RbBa2Cr2F11 (space group I4/mmm) by r2SCAN+U -> largest atomic moment 2.38 μB, magnetisation 0.00 T, lead of parallel spins over the best other order -12 meV per magnetic atom
MgHgCd2S4 (space group Pmn2_1) by r2SCAN+rVV10 -> net magnetic moment 0.00 μB/atom
olivine LiCoPO4 by r2SCAN+U -> shear modulus 55 GPa, Young's modulus 140 GPa; vs experimental value: Young's modulus = 106 GPa (polycrystal, 98% dense, nanoindentation)
D019 Mn3Ga, (0001) facet, sites: 1 by RPA, on RPBE's structures -> adsorption energy of N in the RPA -0.04 eV, adsorption energy of O in the RPA -0.91 eV, adsorption energy of N less that of O in the RPA 0.87 eV
NbSiO4 (space group Pnma) by r2SCAN -> calculated band gap 1.18 eV
CaPr2Te4 (space group I-42d) by G₀W₀@r2SCAN, before the exciton (remark: 4f levels left out) -> calculated band gap by G0W0, before the exciton 2.14 eV
Cd3BeSe4 (space group P-43m), Si interstitial defect by r2SCAN+rVV10 -> binding energy of one added Si atom -3.41 eV, volume that one added Si atom takes up 30.7 Å³, change of the cell's net moment with one Si atom added 0.00 μB
VFe4 (space group Fmmm), (015) facet by r2SCAN -> work function 3.73 eV
Pb4GeTeS4 (space group R3m), (10-14) facet by r2SCAN+rVV10 -> surface energy 0.44 J/m2
Hf2Sn (space group P6_3/mmc) by r2SCAN -> volume 21.3 Å³/atom
AgMg2InSe4 (space group Cm) by HSE06 -> calculated band gap 1.14 eV
ScGa3Al8P12 (space group P1) by B3LYP -> formation energy -0.86 eV/atom
InSb2Te (space group P4/mmm), (001) facet by r2SCAN+rVV10 -> surface energy 0.50 J/m2
SrMg3Ga2 (space group C2/m) by r2SCAN -> volume 24.0 Å³/atom
Mg2Zn3Se5 (space group I-4m2), anion: Se by r2SCAN+rVV10 -> energy of hydrolysis to H2Se -0.46 eV per H₂O
HgZn2Te3 (space group Cmc2_1) by r2SCAN+rVV10 -> net magnetic moment 0.00 μB/atom
Na3Os4O12 (space group Im-3) by r2SCAN -> largest atomic moment 0.88 μB, magnetisation 0.00 T, size of the spin polarisation at Fermi level 0.00 %, lead of parallel spins over the best other order -134 meV per magnetic atom
γ′-Ni4N by r2SCAN -> density 8.16 g/cm³, energy above competing phases 90 meV/atom, states at Fermi level 0.89 per eV per atom
inverse spinel CuGa2O4 (space group Imma), ion: O, by: vacancy, directions: 1 by a search for hops corrected in HSE06 (with a learned potential, which alone relaxed some or all structures) -> migration barrier for O by vacancies along the easiest path, by HSE06 0.99 eV
Sc8CN3 (space group R-3m), compare: mixture by PBEsol -> volume in PBEsol 15.90 Å³ per atom, formation energy in PBEsol -1.182 eV per atom
CaCu2Sn2 (space group P4/nmm), (104) facet by r2SCAN -> surface energy 0.86 J/m2
PtZnGa (space group P4_2/mmc) by the RPA on the rivals' mixture (on r2SCAN's orbitals) -> energy above the rivals' mixture by the RPA 66 meV per atom
Pd5Al3 (space group I4/mmm), (116) facet by r2SCAN (remark: perhaps lowered by a distortion) -> surface energy 1.48 J/m2
ReGe53 (space group F-43m) by HSE06 -> calculated band gap 0.00 eV